compound  space group  case  experimental value  theory  theoretical bandgap [eV]
NaOCN  Pmn21  -  -  DD-r2SCANH  8.98
A-type cerium(III) oxide  -  -  band gap = 2.4 eV (optical measurement)  DFT-r2SCAN  0.58
orthorhombic lutetium hafnium tantalum oxide LuHfTaO6  Pca2_1  -  -  DFT-r2SCAN  3.72
monoclinic Cs2O (cesium oxide)  P2_1/c  -  Cs2O (R-3m): band gap = 2.0 eV (n-type)  DFT-HSE06  2.32
Ni3Si5B  P3m1  -  -  DFT-PBE  0.00
Fe2P-type Pt2Ge  -  -  -  DFT-r2SCAN  0.00
rhombohedral Ag3AsSe3  R3c  -  -  DFT-HSE06  1.47
tetragonal hafnium tantalum oxide HfTa2O6  P4_2/mnm  -  -  DFT-HSE06  0.98
hexagonal lithium copper phosphide Li2CuP  P6_3/mmc  -  -  HSEsol  0.00
Yb2SnF6  R-3m  -  -  DFT-r2SCAN  0.00
cubic Th2Ru6BC  Fm-3m  NSP calculation  -  DFT-r2SCAN  0.00
cubic thallium cadmium oxide Tl2CdO4  Fd-3m  -  -  DFT-r2SCAN  0.00
alpha-gallium oxide  R-3c  -  band gap = 5.1 eV (α, corundum)  an optimally tuned hybrid with spin-orbit coupling  5.36
trigonal CaBe2AsP  P3m1  -  -  DFT-HSE06  1.24
CsCuF4  I4/mcm  -  -  DFT-PBE  1.53
monoclinic Zr2Br3Cl  Pm  -  -  DFT-HSE06  0.47